| Crystal | Symmetry | Case | Method | Remark | Result | experiment |
|---|---|---|---|---|---|---|
| Fe2PdPt | #47 | (110) surface, 8.7 Å thick film | PBEsol | - | average DOS within approximately ±0.2 eV of the Fermi level 0.905 states/eV per atom; maximum atom-resolved spin moment 3.066 Bohr magnetons | - |
| copper chromium disulfide (CuCrS2) | #160 | (11-20) surface, 3.5 Å thick film | HSE06 | - | calculated band gap 0.0 eV | CuCrS2 (R3m): band gap 0.83 eV (nanostructure, UV-vis-NIR absorption) |
| BaS3Se | #11 | (001) surface, 13.6 Å thick film | PBE0@PBE | - | calculated smallest direct gap 2.719 eV | - |
| BrCdNZn | #160 | (11-20) surface, 3.5 Å thick film | revPBE+D3(BJ) | - | calculated smallest direct gap 0.450 eV | - |
| Cl3Cs2I3Sn | #42 | - | B3LYP | doubtful: it includes the strain energy of another functional's geometry | alloy formation enthalpy from the Fm-3m parent compounds Cs2SnI6 and Cs2SnCl6 18.52 meV/atom | - |
| cadmium(II) oxide (CdO) | #225 | neutral point defect v_Cd, 32-atom supercell | PBE | doubtful | average DOS within approximately ±0.4 eV of the Fermi level 0.335 states/eV per atom | - |
| SnGeSeTe | R3m | (11-20) surface, 14.9 Å film | vdW-DF-C09 | doubtful: it includes the strain energy of another functional's geometry | surface formation energy 0.6 J/m² | - |
| ZrSe3 | P21/m | sheet, 1 layer | rev-vdW-DF2 | - | ionization potential (IP) 5.4 eV | - |
| CoFe8Ni7 | #10 | - | r2SCAN | - | average DOS within approximately ±0.4 eV of the Fermi level 0.642 states/eV per atom; spin polarization near the Fermi level -58.86 %; maximum atom-resolved spin moment 2.894 Bohr magnetons | - |
| bismuth disulfide (BiS2) | #12 | (001) surface, 4.4 Å thick film | WC | doubtful: it includes the strain energy of another functional's geometry | surface formation energy 0.2 J/m² | - |
| Li3Zn | #225 | - | PBEsol | - | average DOS within approximately ±0.4 eV of the Fermi level 0.431 states/eV per atom | - |
| ordered In0.5Al1.5O3 | #146 | neutral point defect Al_In, 40-atom supercell | HSE06@PBE | - | calculated largest E_g near the Fermi energy 5.685 eV; calculated energy gap between occupied and unoccupied states 5.685 eV | - |
| CGeSi2 | #156 | neutral point defect v_C, relative to the pure elements, supercell of 36 atoms | PBE | doubtful | formation energy -2.2 eV | - |
| BiNaO6Sr3 | #167 | - | PBE | - | unit-cell edge length a 10.07 angstrom; lattice parameter c 11.88 angstrom; volumetric mass density 5.642 g/cm³; average nearest-neighbor distance 2.268 angstrom; mean interatomic distance between bismuth and its 6 nearest neighbouring atoms 2.137 angstrom | - |
| zinc-blende tantalum monocarbide | - | (110) surface, 6.8 Å thick film | r²SCAN+SOC | doubtful: it includes the strain energy of another functional's geometry | surface formation energy 2.3 J/m² | TaC (phase not stated): mean surface energy 1.29 J/m² (1373 K) |
| ordered Si1.5Ge0.5C | #25 | neutral point defect Si_Ge, relative to the pure elements, supercell of 24 atoms | MACE-MPA-0 (machine-learned potential) | - | formation energy -0.2 eV | - |